Calculated properties

With DFT (LDA), we obtain for Fe<sub>2</sub>CoIr<sub>6</sub> (P-31m) ((0001) plane strained biaxially by +4.5%) a total magnetic moment per atom of 0.7 μ_B/atom.
Calculations on CrIr<sub>3</sub> (Pm-3m) (under uniaxial strain of +1% in the [111] direction) with SCAN yield a total magnetic moment per atom of 0.4 μ_B/atom.
With optB88-vdW, we obtain for VPbO<sub>2</sub> (R-3m) (under uniaxial strain of +2% in the [11-20] direction) a total magnetic moment per atom of 0.4 μ_B/atom.
Calculations on LaCo<sub>2</sub>Al<sub>2</sub>B (P4/mmm) with optB88-vdW yield a total magnetic moment per atom of 0.2 μ_B/atom.
Calculations on Co4N (Pm-3m) (+2% uniaxial strain along [111], other dimensions held) with WC yield a total magnetic moment per atom of 1.2 μ_B/atom.
With vdW-DF2, we obtain for Co2AlSi (Fm-3m) (+1.6% biaxial strain in the (110) plane, other dimensions held) a total magnetic moment per atom of 0.3 μ_B/atom.
Calculations on paramontroseite VO2 (Pnma) (+2.4% biaxial strain in the (010) plane) with DFT-r2SCAN yield a total magnetic moment per atom of 0.3 μ_B/atom.
Calculations on CaFeOTe (P21/m) (on the lattice of CaFeOSe) with DFT-r2SCAN yield a total magnetic moment per atom of 0.0 μ_B/atom.
Calculations on Ti<sub>2</sub>PdAl<sub>3</sub> (R-3m) (cell parameters taken from Zr<sub>2</sub>PdAl<sub>3</sub>) with DFT-HSE06 yield a total magnetic moment per atom of 0.5 μ_B/atom.
With revTPSS, we obtain for Co<sub>2</sub>CuAl (Fm-3m) a total magnetic moment per atom of 0.3 μ_B/atom.
With PBEsol+SOC, we obtain for CrAu<sub>2</sub> (Fmmm) a total magnetic moment per atom of 0.0 μ_B/atom.
Calculations on Nb<sub>2</sub>Fe (P-3m1) (cell parameters taken from Nb<sub>2</sub>Ru) with vdW-DF-cx+SOC yield a total magnetic moment per atom of 0.3 μ_B/atom.
Calculations on Mg<sub>3</sub>Mn<sub>3</sub>Se<sub>4</sub>Te<sub>2</sub> (P3m1) with DFT (LDA) (remark: not the ground state) yield a total magnetic moment per atom of 1.2 μ_B/atom.
Calculations on Zr2TiMnAl3 (P6mm) with LDA+SOC yield a total magnetic moment per atom of 0.2 μ_B/atom.
Calculations on Fe<sub>2</sub>Co<sub>3</sub>Ge (P-3m1) (under uniaxial strain of -1% in the [0001] direction) with DFT-r2SCAN yield a total magnetic moment per atom of 1.8 μ_B/atom.
With mBEEF, we obtain for Ba<sub>2</sub>Au<sub>2</sub>CoO<sub>2</sub>Se<sub>2</sub> (I4/mmm) (cell parameters taken from Ba<sub>2</sub>Ag<sub>2</sub>CoO<sub>2</sub>Se<sub>2</sub>) a total magnetic moment per atom of 0.3 μ_B/atom.
Calculations on MnFeNiGa (Imm2) with r2SCAN+rVV10 yield a total magnetic moment per atom of 1.0 μ_B/atom. When MnFeNiGa (F-43m) is measured, the saturation moment per atom is 0.8625 μB (5 K, SQUID magnetometry).
Calculations on Cs<sub>2</sub>NaFeCl<sub>6</sub> double perovskite (Fm-3m) (strained +0.75% in shear between [001] and [110]) with revTPSS yield a total magnetic moment per atom of 0.5 μ_B/atom.
Calculations on ScRh<sub>2</sub>Ni (P4/mmm) (cell parameters taken from ScRh<sub>2</sub>Pt) with BEEF-vdW yield a total magnetic moment per atom of 0.0 μ_B/atom.
Calculations on D03 Fe<sub>3</sub>Ga (at 4 GPa) with DFT-HSE06 yield a total magnetic moment per atom of 2.2 μ_B/atom.
Calculations on D022 VPt3 (I4/mmm) with r2SCAN+SOC yield a total magnetic moment per atom of 0.3 μ_B/atom. Experiment gives it a saturation moment per atom of 0.025 μB (4.2 K, high-field magnetization to 150 kOe).
With AM05, we obtain for InTi<sub>2</sub>AlSb<sub>4</sub> (R3m) a total magnetic moment per atom of 0.2 μ_B/atom.
With optB86b-vdW, we obtain for CoZn3 (I4/mmm) (on the lattice of CoPt3) a total magnetic moment per atom of 0.2 μ_B/atom.
Calculations on CoV (Pm-3m) with r2SCAN+rVV10 yield a total magnetic moment per atom of 1.0 μ_B/atom.
With SCAN+rVV10, we obtain for FeCo2Ga (Fm-3m) (+1.5% uniaxial strain along [111]) a total magnetic moment per atom of 1.3 μ_B/atom. As measured, unstrained FeCo2Ga (Fm-3m) has a saturation moment per atom of 1.26 μB.
With DFT-r2SCAN, we obtain for ordered Mo<sub>0.5</sub>W<sub>0.5</sub>O<sub>2</sub> (P4/mmm) (remark: doubtful) a total magnetic moment per atom of 0.7 μ_B/atom.
Calculations on NaAgFeBr<sub>4</sub> (P2/m) with DFT-PBEsol yield a total magnetic moment per atom of 0.6 μ_B/atom.
With DFT-HSE06, we obtain for Mn4HgSTe4 (R3m) (on the lattice of Mg4HgSTe4) a total magnetic moment per atom of 2.0 μ_B/atom.
Calculations on VZn3 (Fm-3m) with PBEsol+SOC yield a total magnetic moment per atom of 0.6 μ_B/atom.
Calculations on Co4AlIn2Ge (Pmmm) (+4.5% biaxial strain in the (001) plane, other dimensions held) with r2SCAN+rVV10 yield a total magnetic moment per atom of 0.4 μ_B/atom.
With DFT-HSE06, we obtain for Ca2VO3 (C2/m) a total magnetic moment per atom of 0.0 μ_B/atom.
With PBEsol+SOC, we obtain for NiSnO<sub>3</sub> (R-3) a total magnetic moment per atom of 0.4 μ_B/atom.